First-principles data

SrAg (Cmcm), nonmagnetic calculation / DFT-r2SCAN / E_form -0.3 eV atom⁻¹
Ac2O2Te (I4/mmm) / DD-r²SCANH with spin-orbit coupling / calculated band gap Eg 3.2 eV
Hf3GeO8 (I-42m) / r²SCAN, harmonic / lowest zone-center optical phonon frequency from r2SCAN (imaginary modes shown as negative) 89 cm⁻¹ / ω_max(Γ) (r2SCAN, no LO-TO splitting) 771 cm⁻¹ / lowest wavenumber of the cell-doubling phonons calculated with r2SCAN (negative if imaginary) 27 cm⁻¹ / phonon ω_min (r2SCAN, negative if imaginary, else 0) 0 cm⁻¹ / phonon cutoff frequency from r2SCAN 805 cm⁻¹ / mean vibrational frequency from the r²SCAN functional 387 cm⁻¹
antifluorite K2PtCl6 / DFT-HSE06 / calculated band gap Eg 3.1 eV
LiMg3GaO5 (Cm) / DFT-r2SCAN / electron band mass 0.41 m0
Cd2SnSe4 (I-4) / DFT-HSE06 / average volume per atom 29 Å³ per atom
SrAlSn (P3m1) / DFT-r2SCAN / density ρ 4.40 g/cm^3 / energy relative to the most stable decomposition products 33 meV/atom / cohesion energy 3.38 eV atom⁻¹ / total DOS at the Fermi energy 0.36 per eV per atom
Ti3SnC (Pm-3m) / r²SCAN+rVV10 / density ρ 6.06 g/cm^3 / energy relative to the most stable decomposition products 62 meV/atom / cohesion energy 5.86 eV atom⁻¹ / total DOS at the Fermi energy 0.71 per eV per atom
Y2SiCl2 (P-3m1) / Boltzmann transport at a constant relaxation time (r²SCAN's bands fitted to HSE06's, with spin-orbit coupling) / maximum n-type power factor at 600 K (τ = 10 fs) 39.8 μW/(cm K²) / doping-optimised n-type power factor along the most favourable axis at 600 K for a 10 fs scattering time 58.3 μW/(cm K²) / power factor S²σ at optimal hole doping at 600 K for a relaxation time of 10 fs 25.4 μW/(cm K²) / maximum p-type power factor along the best axis at 600 K (τ = 10 fs) 38.1 μW/(cm K²) / Seebeck coefficient α (no doping, 600 K) -200 μV/K / electron m*_cond at n = 10²⁰ cm⁻³ and 600 K 0.34 m0
PdTlPb2I (P4/mmm) / r²SCAN+rVV10 / average volume per atom 31 Å³ per atom
ZrO2 (Pbcn) / vdW-DF3-opt2 / E_form -3.6 eV atom⁻¹ [measured: ZrO2 (monoclinic, P21/c): formation enthalpy = -1100.6 kJ/mol, or -3.8023 eV/atom (298 K)]
GeOCl2 (Cmc21) / DFT-HSE06 / calculated band gap Eg 5.7 eV
Zr3Ga (Pm-3m) / anisotropic Eliashberg theory in PBEsol / superconducting transition temperature from anisotropic Eliashberg theory 0.6 K
Li3MgPt2Ge2 (P-4m2) / DFT-r2SCAN / average volume per atom 14 Å³ per atom
Ti2WMo3Re4 (R-3m) / r²SCAN, from the optical spectrum / plasma frequency of the conduction electrons 4.40 eV
Li2MgGe (Fm-3m) / DFT-r2SCAN / density ρ 2.94 g/cm^3 / cohesion energy 2.48 eV atom⁻¹ / total DOS at the Fermi energy 0.169 per eV per atom
KVTeO6 (C2) / DFT-r2SCAN (remark: without LO-TO splitting) / maximum zone-center phonon frequency (no LO-TO splitting) 972 cm⁻¹
Li2CdGeS4 (Pmn21) / at 0 K, r²SCAN / largest component of the clamped Pockels tensor 1.96 pm/V / clamped n³r/ε in the optimal direction (ε parallel to the applied field) 2.53 pm/V / largest product of refractive index cubed and clamped Pockels coefficient 19.5 pm/V
LiScHf2N4 (I-4m2) / PBEsol, harmonic / PBEsol frequency of the lowest zone-center optical mode (imaginary given as negative) 133 cm⁻¹ / GGA-PBEsol frequency of the top Gamma-point phonon excluding the LO shift 579 cm⁻¹ / PBEsol frequency of the softest cell-doubling mode (negative values denote imaginary modes) 54 cm⁻¹ / PBEsol minimum phonon frequency ω_min (negative if imaginary, otherwise set to 0) 0 cm⁻¹ / PBEsol highest phonon frequency ω_max 710 cm⁻¹ / mean vibrational frequency calculated with the PBEsol functional 354 cm⁻¹
CaPtSi (Pnma) / DFT-r2SCAN / width of the photon-energy range with indefinite permittivity 0.00 eV / metric chroma (C*) 17 / L* 76 / a* 1 / CIELAB yellow-blue coordinate b* 17 / minimum plasma frequency over polarization directions 3.46 eV
ScNbAs2 (I41/amd) / DFT-r2SCAN / density ρ 6.28 g/cm^3 / energy relative to the most stable decomposition products 228 meV/atom / total DOS at the Fermi energy 0.53 per eV per atom
ZnGaTeCl3 (C2/m) / r²SCAN, of the electrons alone, at long wavelengths / double refraction 0.313 / real part of the refractive index 1.989
TiOF (P21/c) / r²SCAN+rVV10 / average volume per atom 11 Å³ per atom
LuSc5Rh4 (P4/mmm) / DFT-r2SCAN (remark: the magnetic order is undecided) / magnetic moment per atom 0.0 Bohr magnetons per atom
ThCuBi (P63/mmc) / r²SCAN+rVV10 / E_form -0.4 eV atom⁻¹
ThRh3B2 (P6/mmm) / r²SCAN+rVV10 / spin polarization of the current (negative for minority spin) 11 % / √⟨v_F²⟩ 6.66 10⁵ m/s / minimum plasma energy ħω_p over all directions 3.26 eV / ρλ product 12.7 10⁻¹⁶ Ω m² / best-axis ρλ product 5.9 10⁻¹⁶ Ω m² / ρ0λ along the worst transport axis 30.1 10⁻¹⁶ Ω m²
Bi2Te3 (P-3m1) / DFT-HSE06 / calculated band gap Eg 1.0 eV [measured: Bi2Te3 (rhombohedral tetradymite, R-3m): band gap = 0.15 eV (spectroscopy)]
BaPtGa3 (I4mm) / r²SCAN+rVV10 / average volume per atom 22 Å³ per atom
LiNi3Sn2 (P6/mmm) / DFT-PBEsol / ρel-ph (T = 300 K, lowest-resistivity direction) 5.45 uOhm cm / ratio of the resistivity along the least conductive direction to that along the most conductive 5.24 / Ziman resistivity ρe-ph at T = 77 K 1.94 uOhm cm / relative temperature coefficient of the electron-phonon resistivity, d(ln ρ)/dT, at 300 K 0.36 % per K / electron mean free time in the Drude model at 300 K 22.6 fs / DFT-PBEsol intraband plasma frequency 4.28 eV
Hf6Sn2B (P-62m), element: Sn / PBEsol, harmonic / DFT-PBEsol per-axis ⟨u²⟩^(1/2) of Sn at T = 298 K 0.066 Å
YCd3 (Pm-3m) / DFT-PBE / E_form -0.3 eV atom⁻¹
ThSiO4 (P21/c) / DFT-r2SCAN / calculated band gap Eg 5.4 eV